At the HISS level, Mo₂W₃Ta₃ in Immm, orthorhombic (-1.2% uniaxial deformation along [001]) shows a calculated E_gap of 0.0 eV.
According to HSE06+D3(BJ), Ti₂ZrSe₆ in P-31m, trigonal (at the lattice parameters of ZrSn₂Se₆) has a calculated E_gap of 0.9 eV.
At the r2SCAN+SOC level, MoN in P63/mmc (+3% shear strain between [0001] and [11-20]) shows a calculated E_gap of 0.0 eV. Experiment gives unstrained MoN (phase not stated) a band gap of 0 eV (a metal, no gap).
According to MS0, Ti4CN3 in Cmmm has a calculated E_gap of 0.0 eV.
At the PBEsol level, ordered W₀.₆Mo₀.₄Ru in P4/mmm, tetragonal (at the lattice parameters of Nb₃Mo₂Ru₅) shows a calculated E_gap of 0.0 eV.
According to rVV10+SOC, TiVS2Se2 in P-3m1 (on the lattice of HfVS2Se2) has a calculated E_gap of 0.0 eV.
According to HISS, Ti₂ZrHfS₄Se₄ in C2/m, monoclinic (at 1 gigapascals) has a calculated E_gap of 0.8 eV.
At the r2SCAN+SOC level, V₂ErTl₃O₈ in P-3m1, trigonal shows a calculated E_gap of 2.6 eV.
According to HSE06, Co2Ni3Al3 in P4/mmm has a calculated E_gap of 0.0 eV.
According to HISS, Ag₂Co₅Ir in Amm2, orthorhombic has a calculated E_gap of 0.0 eV.
At the vdW-DF level, BaTiF₆ (barium hexafluorotitanate) in R-3m, rhombohedral shows a calculated E_gap of 4.5 eV.
At the HSE06 level, BeCN₂ in I-42d, tetragonal ((001) biaxial strain, ε = -0.75%) shows a calculated E_gap of 5.8 eV.
At the DD-RSH-CAM level, C₁₀H₉N₃ in P-1, triclinic (at 0.5 gigapascals) shows a calculated E_gap of 5.1 eV.
At the r2SCAN level, Sn₂TiZrSe₂ in P4mm, tetragonal (at 1 gigapascals) shows a calculated E_gap of 0.0 eV.
According to PBEsol, Al₅CuIrTi in P3m1, trigonal ((0001) biaxial strain, ε = +2%) has a calculated E_gap of 0.0 eV.
According to DSH, rh-indium oxide (-3% uniaxial deformation along [1-100]) has a calculated E_gap of 3.5 eV. Experimentally, unstrained In2O3 (corundum (α), R-3c) has an optical gap of 3.7 eV.
At the sX-LDA level, RhBiSe in P213 (+2% biaxial strain in the (111) plane) shows a calculated E_gap of 0.3 eV.
At the r2SCAN level, TiWO₄ in I4₁md, tetragonal ((001) biaxial strain, ε = +0.8%) shows a calculated E_gap of 0.0 eV.
At the B3LYP level, HfTe₅ (hafnium pentatelluride) in Cmcm, orthorhombic shows a calculated E_gap of 0.4 eV. Experiment gives it a band gap of 0.02 eV (single crystal, Arrhenius fit of resistance).
According to PBEsol+DMFT, AuCoBa₂N in P4/mmm, tetragonal (ε_biax = +1% in the (001) plane, all other strains zero) has a calculated E_gap of 0.0 eV.
According to HSEsol, GeSc₂S₄ in F222, orthorhombic has a calculated E_gap of 0.9 eV.
According to HSE06, Rb2InBiI6 in Fm-3m has a calculated E_gap of 0.9 eV.
At the HSE06 level, bcc tungsten (-0.75% uniaxial deformation along [111]) shows a calculated E_gap of 0.0 eV. In experiments on unstrained W (Im-3m), the band gap is 0 eV (a metal, no gap).
At the PBE0 level, PdTl₂S₂ in Cmc2₁, orthorhombic shows a calculated E_gap of 1.1 eV.
At the PBE0@PBE level, β-beryllium oxide shows a calculated E_gap of 9.8 eV. When BeO (P63mc) is measured, the band gap is 10.59 eV (ground-state structure, not zinc-blende; at Γ).
According to PBEsol, tetragonal RhTi (+1.5% uniaxial deformation along [001]) has a calculated E_gap of 0.0 eV. Measurements on unstrained RhTi (phase not stated) find a band gap of 0 eV (a metal, no gap).
At the N12 level, Ni₂RhCo₃ in P3m1, trigonal shows a calculated E_gap of 0.0 eV.
According to HSE06, Sn₅S₂SeTe₂ in C2/m, monoclinic has a calculated E_gap of 0.0 eV.
At the OFR2 level, Nb2PtLi3 in Pmm2 (on the lattice of Nb2PtPd3) shows a calculated E_gap of 0.0 eV.
At the B3LYP level, Fr₂AsOF₅ in I4mm, tetragonal (at 1.5 gigapascals) shows a calculated E_gap of 5.4 eV.
At the HSE06 level, Ti3Co2Al3 in P-62m shows a calculated E_gap of 0.0 eV.
At the LDA level, Al₄Ru₅W in P4/mmm, tetragonal shows a calculated E_gap of 0.0 eV.